Computed values

rev-vdW-DF2 gives SrMgZnGa2 (space group I-4m2) (+1.5% biaxial strain in the (110) plane) a DOS near EF (about ±0.2 eV) of 0.446 states/eV per atom, an elastic strain energy of 2.742 meV atom⁻¹ and an average in-plane stress (tensile positive) of 1.353 GPa.

r²SCAN+D3(BJ)-ATM predicts that SrSc2S4 (space group I422) has a ΔEf of -2.10 eV atom⁻¹.

PBEsol predicts that CoAu5 (space group Cmmm) (remark: not the ground state) has a lowest optical-branch frequency at the BZ center (negative for an imaginary mode) of 68.76 cm⁻¹.

r²SCAN+D3(BJ) gives K2SrTa2O7 (space group I4/mmm) a computed energy band gap of 2.62 eV. Experiment gives it an optical gap of 3.8 eV (roughly, at an unstated temperature, by diffuse reflectance, on a powder).

PET-OMAD-S (machine-learned potential) predicts that ordered PbSnTe1.5Se0.5 (space group Cm) has a GH of 21.56 GPa, a VRH Young's modulus of 55.04 GPa, a max. Γ phonon freq. (computed cell) of 118.4 cm⁻¹, a Poisson's ratio (Hill) of 0.277, an aggregate compressional wave velocity VP of 3.057 km/s and a shear sound speed (polycrystalline) of 1.699 km/s.

r2SCAN predicts that Zr2TaSi6 (space group C222) has a ΔEf of -0.49 eV atom⁻¹.

HISS predicts that LiLuSTe (space group P3m1) has a lowest optical-branch frequency at the BZ center (negative for an imaginary mode) of 90.09 cm⁻¹.

r²SCAN+D3(BJ)-ATM predicts that ordered Cd0.75Zn0.25O (space group P-43m) (+1% biaxial strain in the (110) plane) has a computed direct gap Eg,dir of 0.181 eV. Measurements on unstrained Cd0.75Zn0.25O (alloy, Fm-3m) find an optical gap of 2.8 eV.

r²SCAN+SOC predicts that MoRh6Si (space group P4/mmm) has a DOS near EF (about ±0.2 eV) of 0.609 states/eV per atom.

LDA predicts that AgIrS2 (space group R-3m) has a mean atomic volume of 18.9 Å3/atom.

EAM (force field) predicts that CoCu3 (space group R-3m) has a lowest optical-branch frequency at the BZ center (negative for an imaginary mode) of 77.94 cm⁻¹.

PBEsol gives Y2IrSi2 (space group P4/mbm) (remark: without LO-TO splitting) a top zone-centre optical mode of 407 cm⁻¹.

LDA gives MgCdHgS3 (space group Cm) a computed energy band gap of 0.93 eV.

r2SCAN predicts that NiGa2Al6 (space group P-62m) (remark: without LO-TO splitting) has a top zone-centre optical mode of 330 cm⁻¹.

BLYP predicts that ZrAgAl (space group P-6m2) (-0.75% uniaxial strain along [0001]) has a mean atomic volume of 19.8 Å3/atom.

HSE06 gives ordered IrPTe0.75S0.25 (space group R3) (-3% biaxial strain in the (0001) plane) a unit-cell edge length a of 8.117 Å, a lattice constant c of 10.63 Å, a density of 10.74 g cm⁻³, an average distance from each atom to its closest neighbor of 2.363 Å, a min. Ir–1NN distance of 2.325 Å and a maximum distance from Ir to its first-shell neighbors of 2.590 Å.

PBEsol predicts that Pt2NiAl (space group P4/mmm) has a bulk modulus K of 237 GPa.

PBEsol gives Rb3GaF6 (space group P-1) a unit-cell edge length a of 6.217 Å, a cell parameter along the b axis of 6.256 Å, a lattice constant c of 6.407 Å, a density of 4.049 g cm⁻³, an average distance from each atom to its closest neighbor of 2.166 Å and an average distance between Rb and its 6 nearest neighbours of 2.819 Å.

r²SCAN+D4 gives Mg2KInS4 (space group I-42m) an electron band mass of 0.28 mₑ.

PBEsol gives Ca2CoPtN (space group P4/mmm) an elastic constant C33 of 357.1 GPa, an elastic constant C44 of 36.56 GPa, a Drude plasma energy ħω_p averaged over directions of 3.734 eV, an in-plane Drude plasma frequency of 1.883 eV, an ωp ∥ c of 5.894 eV and a mean ρ0 × λ over crystal directions of 17.52 10⁻¹⁶ Ω m².

optPBE-vdW predicts that ordered KMgAs0.5Sb0.5 (space group P4mm) has a mean atomic volume of 29.8 Å3/atom.

r²SCAN+D3(BJ) predicts that CsKS2 (space group Imm2) (remark: doubtful) has a direction-averaged hole mass mh (harmonic mean) of 2.334 mₑ.

rMS-RPBEl predicts that Pb5SnS5Te (space group P3m1) has a computed direct gap Eg,dir of 0.701 eV.

PET-OMat-S (machine-learned potential) predicts that C49-titanium disilicide (+3% uniaxial strain along [001]) (remark: without LO-TO splitting) has a top zone-centre optical mode of 427 cm⁻¹.